Within vdW-DF2, CaY6Li (space group P-6m2) is found to have an incompressibility of 33 GPa. Within LDA, Ge3Br2I4 (space group P-3m1) (+1% biaxial strain in the (0001) plane) is found to have a V/N of 31.6 A^3/atom. ClNZn2 (space group P3m1) (+2% (0001) biaxial strain, out-of-plane dimension fixed) was studied in LDA, where its wavenumber of the lowest-lying optical phonon at the Brillouin zone centre (negative if imaginary) equals 77.84 cm-1. GaP (gallium monophosphide) was studied in GW (G₀W₀@LDA), where its calculated smallest direct gap equals 2.851 eV. In the lab, it shows a smallest direct gap of 2.78 eV (zincblende, 300 K). An ultrathin sheet of STeTi (uniaxially strained by +1% along a shortest lattice vector) was studied in r2SCAN+SOC (remark: doubtful), where its workfunction equals 5.04 eV. Within LDA, Hg3S2Te (space group I4/mmm) is found to have an elastic stiffness constant C33 of 140.1 GPa, an elastic stiffness constant C44 of 20.08 GPa, a ν_H of 0.355, a polycrystalline longitudinal sound velocity of 3.326 km/s, a S-wave velocity of the polycrystalline material of 1.575 km/s and a Debye temperature derived from elastic moduli of 187.9 K. cubic germanium(II) telluride was studied in PBEsol, where its V/N equals 25.7 A^3/atom. As measured, it has a volume of 27.16 Å³/atom (diffraction). Within PBEsol, Mo5B6 (space group Cmmm) (+2% biaxial strain in the (010) plane) is found to have a maximum first-shell bond length around molybdenum of 2.458 Å and a lattice strain Δd/d_0 of the (010) planes of -1.464 %. Within MACE-MPA-0 (machine-learned potential), AlC2Ga2 (space group I4/mmm) (remark: doubtful: it relaxed to a cell whose proportions differ from the given one's by over 8%) is found to have an incompressibility of 113 GPa. Pt2GeSi (space group P21/m) was studied in PBE, where its electronic density of states near the Fermi level (within about 0.2 eV) equals 0.263 states/eV per atom. HfWN2 (space group P-6m2) was studied in r2SCAN, where its electronic density of states near the Fermi level (within about 0.2 eV) equals 0.137 states/eV per atom. AlBi2FeO6 (space group C2/m) was studied in LDA+U, where its electronic density of states near the Fermi level (within about 0.2 eV) equals 0.047 states/eV per atom and its spin polarization near the Fermi level equals 2.10 %. Within PBEsol, TiNbAlC (space group P-6m2) (-0.5% biaxial strain in the (0001) plane) is found to have a V/N of 13.8 A^3/atom. Within PBEsol, Co3Mn2Pd (space group P3m1) (strained +2.25% in shear between [0001] and [11-20]) is found to have a net magnetic moment μ of 0.88 μB/atom. Na5InSe2S2 (space group P21) (-1% uniaxial strain along [001]) was studied in PBE0@PBE, where its calculated VBM–CBM gap equals 3.38 eV. Within optB88-vdW, S3SeWZr (space group P3m1) (remark: doubtful) is found to have an electronic density of states near the Fermi level (within about 0.2 eV) of 0.209 states/eV per atom.